Simulation summary

| Compound | Symmetry | System | measured | Functional | Remark | Result |
|---|---|---|---|---|---|---|
| GeSi9TaW4 | I4mm, No. 107 | - | - | MACE-MPA-0 (machine-learned potential) | - | formation energy -0.32 eV/atom |
| niobium selenide NbSe2 | - | 2D slab, +0.5% biaxial strain in its plane | - | DFT (PBE) | - | calculated band gap 0.00 eV |
| cubic perovskite BaO3Zr | - | +1.2% uniaxial strain along [001] | - | MACE-MPA-0 (machine-learned potential) | - | energy relative to the unstrained cell 1.649 meV/atom; uniaxial stress, positive in tension 2.809 GPa |
| chromium selenide Cr5Se8 | P-3m1, No. 164 | at 2 GPa | - | PET-OMat-S (machine-learned potential) | - | volume 19.4 Å³/atom |
| alpha-NiS | P63/mmc | +2% uniaxial strain along [1-100], other dimensions held | - | DFT (PBEsol) | - | lowest optical phonon at the zone centre (negative if imaginary) 69.28 cm⁻¹ |
| CuGa5Se8 | P-42m | -3.6% uniaxial strain along [110] | - | DFT (PBEsol) | - | lattice constant a 5.344 Å; lattice constant c 11.26 Å; density 5.394 g/cm³; mean distance to the nearest neighbour 2.407 Å; shortest distance from Se to its first shell of neighbours 2.383 Å; longest distance from Se to its first shell of neighbours 2.484 Å |
| ordered In0.5Ga0.25Al0.25N | Pm, No. 6 | - | - | optB88-vdW | - | calculated smallest direct gap 0.745 eV |
| Se6TaTe2W3 | P-6m2, No. 187 | - | - | rev-vdW-DF2 | - | density of states within about 0.4 eV of the Fermi level 0.233 states/eV per atom |
| B1 AsY | - | at 3 GPa | - | r2SCAN meta-GGA | without LO-TO splitting | highest zone-center phonon 190 cm-1 |
| ordered W0.25Mo0.75S2 | P-6m2, No. 187 | - | - | rev-vdW-DF2 | - | calculated smallest direct gap 1.546 eV |
| Fe3Co2Ni | P-3m1 | - | - | EAM (force field) | - | elastic constant C44 52.90 GPa |
| Sc3YIn2Al3N9 | P31m | - | - | DFT (PBEsol) | - | formation energy -1.23 eV/atom |
| Li2CaSrH6 | P4/mmm | - | - | DFT (PBEsol) | doubtful | hole mass (harmonic mean over directions) 0.271 m_e |
| AlO4P | I-4, No. 82 | -1.5% biaxial strain in the (001) plane | - | DFT (PBEsol) | - | electron effective mass 0.56 m_e |
| strontium titanium iron oxide Sr2TiFeO6 | P4/mmm, No. 123 | - | - | rVV10 | - | density of states within about 0.2 eV of the Fermi level 0.199 states/eV per atom; spin polarisation near the Fermi level -59.76 %; largest spin moment on one atom 2.691 μB |
| cobalt indium iron oxide Co2InFeO5 | P63/mmc, No. 194 | - | - | r2SCAN meta-GGA | - | magnetic moment 0.00 μB/atom |
| scandium indium oxide ScInO3 | R3c, No. 161 | +1% biaxial strain in the (0001) plane | - | DFT (PBEsol) | - | lattice constant a 5.455 Å; lattice constant c 14.26 Å; density 5.632 g/cm³; mean distance to the nearest neighbour 2.081 Å; shortest distance from O to its first shell of neighbours 2.067 Å; longest distance from O to its first shell of neighbours 2.279 Å |
| VFe2Sn | Fm-3m | - | - | WC | not the ground state | density of states within about 0.2 eV of the Fermi level 1.060 states/eV per atom; mean Fermi velocity 1.425 10⁵ m/s; spin polarisation near the Fermi level 76.83 %; largest spin moment on one atom 0.574 μB |
| Cs2CuInBr6 | P4/mmm | - | - | DFT (PBEsol) | - | formation energy -1.22 eV/atom |
| ordered PbZr0.5Ti0.5O3 | Pmm2, No. 25 | - | - | DFT (PBEsol) | - | volume 13.6 Å³/atom |
| α-NaMnO2 | C2/m | - | volume = 10.70 Å³/atom (diffraction) | r2SCAN meta-GGA | not the ground state | volume 10.8 Å³/atom |
| TaNbN2 | P-6m2 | - | - | DFT (PBE) | - | lowest optical phonon at the zone centre (negative if imaginary) 176.3 cm⁻¹ |
| Li2SrCrO4 | P3121 | - | - | PBE+U | - | largest spin moment on one atom 1.980 μB |
| lanthanum scandium oxide LaScO3 | P-3m1, No. 164 | - | - | DFT (PBE) | doubtful: it includes the strain energy of another functional's geometry | formation energy -3.28 eV/atom |
| C54 Si2Ti | Fddd, No. 70 | -1.5% uniaxial strain along [001] | - | DFT (PBE) | - | density of states within about 0.2 eV of the Fermi level 0.360 states/eV per atom; energy relative to the unstrained cell 4.078 meV/atom; uniaxial stress, positive in tension -6.183 GPa |
| D019 AlZr3 | - | - | - | DFT-LDA | doubtful: it includes the strain energy of another functional's geometry | formation energy -0.29 eV/atom |
| chalcopyrite As2MgSn | - | - | - | PET-OMAD-S (machine-learned potential) | - | elastic constant C44 28.56 GPa; Poisson's ratio (Hill average) 0.317; longitudinal speed of sound in a polycrystal 4.154 km/s; transverse speed of sound in a polycrystal 2.152 km/s; elastic Debye temperature 237.4 K |
| potassium cobalt nickel fluoride K3CoNi2F9 | C2/m, No. 12 | - | - | PBE+U | - | lattice constant a 5.780 Å; lattice constant b 5.781 Å; lattice constant c 12.25 Å; β of the conventional cell 90.00 ° |
| MoSSe | P63mc, No. 186 | - | MoSSe (Janus 2H-type monolayer, P3m1): highest zone-centre phonon = 444 cm⁻¹ (monolayer, 10 K, Raman) | rev-vdW-DF2 | without LO-TO splitting | highest zone-center phonon 428 cm-1 |
| manganese bismuth telluride MnBi2Te4 | - | 2D slab | - | DFT-LDA | - | largest spin moment on one atom 4.005 μB |
| ClF2V | P4/mmm, No. 123 | +1% biaxial strain in the (110) plane | - | DFT (PBE) | - | volume 18.3 Å³/atom |
| Zr6CoAlSb | P-62c | - | - | MACE-MPA-0 (machine-learned potential) | doubtful: it relaxed to a cell whose proportions differ from the given one's by over 8% | shear modulus (Hill average) 47.85 GPa; Young's modulus (Hill average) 125.1 GPa; highest zone-centre vibration of the computed cell 248.3 cm⁻¹; energy relative to the P-6 order 0.309 meV/atom |